Crystal; Space group; System; Theory; Remark; Result; expt.
Cd₂GeSiAs₃P; P1; -; r2SCAN; doubtful; low-frequency dielectric constant 15; -
A15 Ta₃Au; Pm3̄n; under uniaxial strain of +1% in the [001] direction; r2SCAN; without LO-TO splitting; highest phonon wavenumber at q = 0 (without LO–TO splitting) 224 cm-1; -
SrMg2In; F-43m; -; LDA (VWN); -; computed VBM–CBM gap 0.0 eV; -
Hg₆Se₂Te₃S; C2; -; PBEsol; -; lowest zone-centre optic mode frequency (negative when imaginary) -50.05 cm-1; -
modderite (CoAs); -; -; r²SCAN+rVV10; -; mean atomic volume 13 Å3/atom; volume 13.52 Å³/atom (diffraction)
HfZrTiS6; P312; on the lattice of HfZrTiSe6; rVV10; -; lowest zone-centre optic mode frequency (negative when imaginary) -40.84 cm-1; -
Al₄BAs₅; R3m; -; LDA; -; enthalpy of formation -0.3 eV atom⁻¹; -
ZnYSn2; P4/mmm; -; PBEsol; -; computed VBM–CBM gap 0.0 eV; -
Ga4Al2As5Sb; P3m1; -; PBEsol; -; enthalpy of formation -0.3 eV atom⁻¹; -
ScCu₄Ga; F4̄3m; -; PBEsol; -; "longitudinal wave speed c_L in a polycrystal 5.363 km s⁻¹; shear sound speed (polycrystalline) 2.878 km s⁻¹; Debye temperature (elastic) 403.1 K"; -
BeCd₂ZnSe₄; R3m; -; r²SCAN+D3(BJ); doubtful: it includes the strain energy of another functional's geometry; enthalpy of formation -0.7 eV atom⁻¹; -
Y2PdZnO6; R-3; -; PBEsol+DMFT; -; "largest long-lived d-shell local moment in the paramagnetic state 0.000 Bohr magnetons; largest instantaneous d-shell magnetic moment 1.106 Bohr magnetons"; -
Zn₆ZrO₈; Fm3̄m; -; HSE06; -; computed VBM–CBM gap 3.0 eV; -
V₆InSb; Pm3̄; -; WC; -; average DOS within approximately ±0.2 eV of the Fermi level 1.573 states/eV per atom; -
Sr₃Al₂SnGe; Imm2; -; LDA; doubtful: it includes the strain energy of another functional's geometry; enthalpy of formation -0.5 eV atom⁻¹; -
TaNb₂Mo₃; Cmmm; -; r2SCAN; -; "average DOS within approximately ±0.2 eV of the Fermi level 0.665 states/eV per atom; direction-averaged ω_p 7.690 eV; direction-averaged ρλ 7.043 10⁻¹⁶ Ω m²"; -
CsRbK₂BeAs₂; R3m; -; HSE06; -; enthalpy of formation -0.5 eV atom⁻¹; -
Ba₂Ag₃P; Pmm2; -; PBEsol; -; mean atomic volume 27 Å3/atom; -
TiIr6Rh; Fm-3m; -; PBEsol; doubtful; average DOS within approximately ±0.2 eV of the Fermi level 0.716 states/eV per atom; -
Na₂Ga₂S₃Se; P3m1; at 3 GPa; rev-vdW-DF2; -; computed VBM–CBM gap 0.0 eV; -
Mg4VPAs6; Cm; -; r2SCAN; -; lowest zone-centre optic mode frequency (negative when imaginary) 46.15 cm-1; -
AgI; Fm-3m; -; evGW0@PBEsol; -; computed VBM–CBM gap 1.6 eV; AgI (P63mc): band gap 2.8 eV
Ti₅Pb; Cmmm; -; HSE06; -; mean atomic volume 18 Å3/atom; -
antiperovskite Sr₃SnO; -; -; HSE06; -; mean atomic volume 27 Å3/atom; -
Ga₃Al₂Sb₅; R3m; -; HLE16; -; computed VBM–CBM gap 0.4 eV; Al0.4Ga0.6Sb (alloy, F-43m): band gap 1.16 eV (300 K, cast ingot, p-type 8.6e17 to 2.8e18 cm-3, optical)
AuSnBi; F4̄3m; -; PBEsol; -; B_0 76 GPa; -
MgLa3N; Pm-3m; -; PBEsol; -; lowest zone-centre optic mode frequency (negative when imaginary) 74.33 cm-1; -
Ti3Si; Pm-3n; -; LDA; -; enthalpy of formation -0.5 eV atom⁻¹; -
Mn₃HgS₃Te; Pmm2; -; r2SCAN; not the ground state; "mass per unit volume 4.836 g/cc; mean nearest-neighbor separation 2.501 Å; lattice parameter along the a axis 4.184 Å; unit-cell parameter b 4.209 Å; c-axis lattice parameter 11.49 Å; average Mn-site bond length (4 nearest neighbors) 2.501 Å"; -
ZrTa3Cr8; P-4m2; -; PBEsol; -; "average DOS within approximately ±0.4 eV of the Fermi level 0.924 states/eV per atom; isotropic shear modulus μ (Hill approximation) 83.11 GPa; Young's modulus (Voigt–Reuss–Hill average) 223.9 GPa; elastic tensor component C11 357.4 GPa; elastic tensor component C12 180.7 GPa; elastic tensor component C13 193.6 GPa"; -
FrNa₂AsSe₄; I4̄2m; -; r2SCAN; -; average electron effective mass 0.81 m₀; -
LaMnFeGe2; I-4m2; -; MS1; doubtful: it includes the strain energy of another functional's geometry; enthalpy of formation -0.5 eV atom⁻¹; -